| crystal | space group | measured | theory | remark | result |
|---|---|---|---|---|---|
| CaN10Si7 | Pc, monoclinic | - | G0W0 with the Bethe-Salpeter equation (from r2SCAN) | estimated for the indirect exciton, with the direct one at 5.42 eV | computed optical bandgap at the G0W0/BSE level 5.28 eV |
| Ba3Bi2N2Sr3 | P6_3/mmc, hexagonal | - | G0W0 with the Wannier-Mott model (from r2SCAN) | with the binding by the Wannier-Mott model | computed optical bandgap at the G0W0/BSE level 1.48 eV |
| wolframite-type scandium orthotantalate | - | - | G0W0 with the Bethe-Salpeter equation (from r2SCAN) | - | computed optical bandgap at the G0W0/BSE level 5.57 eV; lowest G₀W₀-BSE excitation energy at Q = 0 5.57 eV; computed excitonic binding energy entering the optical bandgap 0.78 eV |
| CaBeAsF | P4/nmm | - | G0W0 with the Wannier-Mott model (from r2SCAN) | with the binding by the Wannier-Mott model | computed optical bandgap at the G0W0/BSE level 2.36 eV; lowest G₀W₀-BSE excitation energy at Q = 0 2.36 eV |
| orthorhombic perovskite calcium hafnium oxide | - | - | G0W0 with the Bethe-Salpeter equation (from r2SCAN) | - | computed optical bandgap at the G0W0/BSE level 6.38 eV; lowest G₀W₀-BSE excitation energy at Q = 0 6.38 eV; computed excitonic binding energy entering the optical bandgap 0.51 eV |
| Li2CaSiO4 (lithium calcium orthosilicate) | I-42m, tetragonal | - | G0W0 with the Bethe-Salpeter equation (from r2SCAN) | estimated for the indirect exciton, with the direct one at 8.26 eV | computed optical bandgap at the G0W0/BSE level 7.79 eV |
| BaSiO3 (barium metasilicate) | P-1, triclinic | - | G0W0 with the Bethe-Salpeter equation (from r2SCAN) | - | computed optical bandgap at the G0W0/BSE level 6.45 eV; lowest G₀W₀-BSE excitation energy at Q = 0 6.45 eV; computed excitonic binding energy entering the optical bandgap 0.70 eV |
| LiO2Rh | Fd-3m, cubic | - | G0W0 with the Bethe-Salpeter equation (from r2SCAN) | - | computed optical bandgap at the G0W0/BSE level 2.41 eV; lowest G₀W₀-BSE excitation energy at Q = 0 2.41 eV; computed excitonic binding energy entering the optical bandgap 0.80 eV |
| N4Sm2W | Fddd, orthorhombic | - | G0W0 with the Wannier-Mott model (from r2SCAN) | with the binding by the Wannier-Mott model; 4f levels left out | computed optical bandgap at the G0W0/BSE level 2.27 eV; lowest G₀W₀-BSE excitation energy at Q = 0 2.33 eV |
| AuGaI4 | P2/c | - | G0W0 with the Bethe-Salpeter equation (from r2SCAN) | - | computed optical bandgap at the G0W0/BSE level 2.98 eV; lowest G₀W₀-BSE excitation energy at Q = 0 2.98 eV; computed excitonic binding energy entering the optical bandgap 0.42 eV |
| AgAl5S8 | F-43m, cubic | - | G0W0 with the Wannier-Mott model (from r2SCAN) | with the binding by the Wannier-Mott model | computed optical bandgap at the G0W0/BSE level 2.79 eV; lowest G₀W₀-BSE excitation energy at Q = 0 2.83 eV |
| zinc blende cadmium(II) selenide | - | band gap = 1.7 eV (sphalerite, 300 K, direct) | G0W0 with the Wannier-Mott model (from r2SCAN) | with the binding by the Wannier-Mott model | computed optical bandgap at the G0W0/BSE level 1.71 eV; lowest G₀W₀-BSE excitation energy at Q = 0 1.71 eV |
| F5GaMg | C222_1, orthorhombic | - | G0W0 with the Bethe-Salpeter equation (from r2SCAN) | estimated for the indirect exciton, with the direct one at 9.52 eV | computed optical bandgap at the G0W0/BSE level 9.41 eV |
| CdHg2S4Zn | I-42m, tetragonal | - | G0W0 with the Wannier-Mott model (from r2SCAN) | with the binding by the Wannier-Mott model | computed optical bandgap at the G0W0/BSE level 1.44 eV; lowest G₀W₀-BSE excitation energy at Q = 0 1.44 eV |
| B2Li2Se5 | C2/c, monoclinic | - | G0W0 with the Wannier-Mott model (from r2SCAN) | estimated for the indirect exciton, with the direct one at 2.99 eV, and with the binding by the Wannier-Mott model | computed optical bandgap at the G0W0/BSE level 2.77 eV |
| Ba3O7Sr4 | Immm, orthorhombic | - | G0W0 with the Bethe-Salpeter equation (from r2SCAN) | - | computed optical bandgap at the G0W0/BSE level 3.98 eV; lowest G₀W₀-BSE excitation energy at Q = 0 4.00 eV; computed excitonic binding energy entering the optical bandgap 0.51 eV |
| CaBeO2 | P3121 | - | G0W0 with the Bethe-Salpeter equation (from r2SCAN) | estimated for the indirect exciton, with the direct one at 7.43 eV | computed optical bandgap at the G0W0/BSE level 7.20 eV |
| GaSI | Pca21 | - | G0W0 with the Bethe-Salpeter equation (from r2SCAN) | - | computed optical bandgap at the G0W0/BSE level 3.49 eV; lowest G₀W₀-BSE excitation energy at Q = 0 3.49 eV; computed excitonic binding energy entering the optical bandgap 0.31 eV |
| SrTe2 | Pa-3 | - | G0W0 with the Bethe-Salpeter equation (from r2SCAN) | - | computed optical bandgap at the G0W0/BSE level 2.36 eV; lowest G₀W₀-BSE excitation energy at Q = 0 2.40 eV; computed excitonic binding energy entering the optical bandgap 0.79 eV |
| BaCdS2 | Pnma, orthorhombic | - | G0W0 with the Wannier-Mott model (from r2SCAN) | with the binding by the Wannier-Mott model | computed optical bandgap at the G0W0/BSE level 2.94 eV; lowest G₀W₀-BSE excitation energy at Q = 0 2.94 eV |
| K2Mg2O7Si2 | P-31m, trigonal | - | G0W0 with the Bethe-Salpeter equation (from r2SCAN) | - | computed optical bandgap at the G0W0/BSE level 7.98 eV; lowest G₀W₀-BSE excitation energy at Q = 0 7.98 eV; computed excitonic binding energy entering the optical bandgap 0.69 eV |
| Cl3RbZn | Cmc2_1, orthorhombic | - | G0W0 with the Bethe-Salpeter equation (from r2SCAN) | - | computed optical bandgap at the G0W0/BSE level 6.57 eV; lowest G₀W₀-BSE excitation energy at Q = 0 6.57 eV; computed excitonic binding energy entering the optical bandgap 0.87 eV |
| R-Nb2O5 | C2/m | Nb2O5 (phase not stated): band gap = 3.4 eV (n-type) | G0W0 with the Bethe-Salpeter equation (from r2SCAN) | estimated for the indirect exciton, with the direct one at 3.85 eV | computed optical bandgap at the G0W0/BSE level 3.24 eV |
| C13H7NF4 | P-1, triclinic | - | G0W0 with the Bethe-Salpeter equation (from r2SCAN) | - | computed optical bandgap at the G0W0/BSE level 3.35 eV; lowest G₀W₀-BSE excitation energy at Q = 0 3.35 eV; computed excitonic binding energy entering the optical bandgap 1.36 eV; lowest singlet exciton binding energy based on G0W0 quasiparticle energies 1.36 eV |
| ZnIn2Se4 | I-4 | band gap = 1.74 eV (thiogallate, 300 K, indirect, optical) | G0W0 with the Wannier-Mott model (from r2SCAN) | with the binding by the Wannier-Mott model | computed optical bandgap at the G0W0/BSE level 2.18 eV; lowest G₀W₀-BSE excitation energy at Q = 0 2.18 eV |
| brownmillerite In2O5Sr2 | Ima2, orthorhombic | - | G0W0 with the Bethe-Salpeter equation (from r2SCAN) | - | computed optical bandgap at the G0W0/BSE level 2.68 eV; lowest G₀W₀-BSE excitation energy at Q = 0 2.68 eV; computed excitonic binding energy entering the optical bandgap 0.23 eV |
| δ-strontium metasilicate | - | - | G0W0 with the Bethe-Salpeter equation (from r2SCAN) | - | computed optical bandgap at the G0W0/BSE level 6.84 eV; lowest G₀W₀-BSE excitation energy at Q = 0 6.84 eV; computed excitonic binding energy entering the optical bandgap 0.72 eV |
| AlBa3ClS4 | Pnma, orthorhombic | - | G0W0 with the Bethe-Salpeter equation (from r2SCAN) | estimated for the indirect exciton, with the direct one at 4.73 eV | computed optical bandgap at the G0W0/BSE level 4.61 eV |
| Mg4N4Ti | P-1, triclinic | - | G0W0 with the Bethe-Salpeter equation (from r2SCAN) | estimated for the indirect exciton, with the direct one at 2.96 eV | computed optical bandgap at the G0W0/BSE level 2.81 eV |
| Cs2Hg3I8 | Cm | - | G0W0 with the Bethe-Salpeter equation (from r2SCAN) | - | computed optical bandgap at the G0W0/BSE level 3.03 eV; lowest G₀W₀-BSE excitation energy at Q = 0 3.03 eV; lowest singlet exciton binding energy based on G0W0 quasiparticle energies 0.44 eV |
| HgS2Zn | R3m, rhombohedral | - | G0W0 with the Wannier-Mott model (from r2SCAN) | with the binding by the Wannier-Mott model | computed optical bandgap at the G0W0/BSE level 1.47 eV; lowest G₀W₀-BSE excitation energy at Q = 0 1.47 eV |
| SrAl2O4 (strontium monoaluminate) | P2_1, monoclinic | band gap = 6.5 eV | G0W0 with the Bethe-Salpeter equation (from r2SCAN) | - | computed optical bandgap at the G0W0/BSE level 6.57 eV; lowest G₀W₀-BSE excitation energy at Q = 0 6.65 eV; computed excitonic binding energy entering the optical bandgap 0.76 eV |